Calculated properties

CsCl-type AuMg by PET-MAD-S 1.6 (machine-learned potential) => atomic volume 17.6 Å³/atom; vs experiment: volume = 17.31 Å³/atom (diffraction)
InGa2Sb3 [Imm2] by AM05 (remark: doubtful: it includes the strain energy of another functional's geometry) => ΔE_f -0.11 eV per atom
alpha-zirconium nitride chloride by PBE+D3(BJ) => density ρ 3.984 g/cm³, avg. NN distance r_NN 2.296 angstrom, lattice parameter along the a axis 3.529 angstrom, cell parameter along the b axis 4.124 angstrom, c 8.059 angstrom, mean Cl-site bond distance (CN = 2) 2.608 angstrom
MoSe3Y [P3m1], +2.4% equibiaxial strain in (0001) by LDA => calculated bandgap 0.00 eV
GeSi3Ti2V2 [Pm], uniaxial strain ∥ [010]: -2% by r²SCAN => atomic volume 14.1 Å³/atom
AsBrNa4 [I4/mmm], -1% equibiaxial strain in (001) by LDA => atomic volume 26.1 Å³/atom
S3TaTeTi [P3m1] by PBE (remark: doubtful: it includes the strain energy of another functional's geometry) => ΔE_f -1.01 eV per atom
Pb5CdTe6 [C2/m], +4.5% uniaxial strain along [010] by PBE => lattice parameter along the a axis 23.37 angstrom, cell parameter along the b axis 4.803 angstrom, c 7.869 angstrom, density ρ 7.602 g/cm³, avg. NN distance r_NN 3.175 angstrom, shortest bond length from Cd to its first coordination sphere 3.046 angstrom
filled skutterudite Fe4GdSb12 by PBE+U => magnetization M 0.35 μB/atom
rubidium tungstate [Fd-3m] by PBE => CBM effective mass 0.66 m_0
ZrTi3O8 [P2], +1.6% uniaxial strain along [001] by r²SCAN (remark: doubtful) => CBM effective mass 3.90 m_0
MnVN2 [R-3m] by PBE => atomic volume 8.7 Å³/atom
MgS2SeZn2 [P3m1], +3% equibiaxial strain in (0001) by PET-OMAD-S+D3(BJ) (machine-learned potential) => energy relative to the unstrained structure 14.41 meV atom⁻¹, avg. in-plane stress (+ = tension) 3.602 GPa
Br2F2Ti [Cmmm], +2% equibiaxial strain in (010) by PET-OMAD-S+D3(BJ) (machine-learned potential) => energy relative to the unstrained structure 8.676 meV atom⁻¹, avg. in-plane stress (+ = tension) 2.828 GPa
InGa5AsSb5 [Pmm2] by PET-OMat-S (machine-learned potential) => atomic volume 30.0 Å³/atom
WGeSi [I4mm], +2.25% biaxial strain in the (100) plane by PET-MAD-S 1.6 (machine-learned potential) => energy relative to the unstrained structure 17.48 meV atom⁻¹, avg. in-plane stress (+ = tension) 8.618 GPa